Simulation summary

[DFT-PBEsol] CrNi3S4 [P-43m]: B_0 = 67 GPa
[PET-MAD-S 1.6 (machine-learned potential)] Mg3BN3 [P63/mmc], -0.75% biaxial strain in the (0001) plane: atomic volume = 12 A^3/atom [experiment: unstrained Mg3BN3 (P63/mmc): volume 12.46 Å³/atom (diffraction)]
[DFT-PBEsol] Sn3As2SeS5 [P1], ε_biax = -1% in the (010) plane (remark: without LO-TO splitting): top zone-centre optical mode = 343 cm-1
[DFT-PBEsol] Ti4Pt4Sn3Si [P-43m]: B_0 = 158 GPa
[SevenNet-l3i5 (machine-learned potential)] In3GaP4 [Amm2]: ΔE_mix vs. P42/mnm GaP and P42/mnm InP = 12.45 meV/atom
[PET-OMat-S (machine-learned potential)] SnGe4 [R3m], uniaxial strain ε = +0.8% along [0001]: lowest optical-branch frequency at the BZ center (negative for an imaginary mode) = 35.23 cm-1
[LAK] Ta3Cr5 [P4/mmm] (remark: doubtful: it includes the strain energy of another functional's geometry): enthalpy of formation = 0.4 eV/atom
[DFT-PBEsol] BaCuO4 [P-1]: atomic volume = 14 A^3/atom
[PET-OMAD-S (machine-learned potential)] TaVSn2 [I4mm]: isotropic shear modulus μ (Hill approximation) = 40.39 GPa, VRH-averaged elastic modulus E = 106.4 GPa, elastic constant C11 = 137.9 GPa, elastic constant C12 = 91.99 GPa, elastic constant C13 = 61.19 GPa, elastic constant C33 = 165.3 GPa
[DFT (LDA)] MnP-type NiSi [Pnma]: atomic volume = 11 A^3/atom [experiment: volume 12.09 Å³/atom (diffraction)]
[PET-OMat-S (machine-learned potential)] ScPdGa [P-6m2]: elastic constant C44 = 30.55 GPa, polycrystalline Poisson's ratio ν (Hill average) = 0.339, isotropic aggregate V_P = 4.522 km s⁻¹, shear sound speed (polycrystalline) = 2.233 km s⁻¹, Debye temperature Θ_D from the average sound velocity = 286.4 K
[PET-OMat-S (machine-learned potential)] V3IrGeSi3 [R3] (remark: without LO-TO splitting): top zone-centre optical mode = 420 cm-1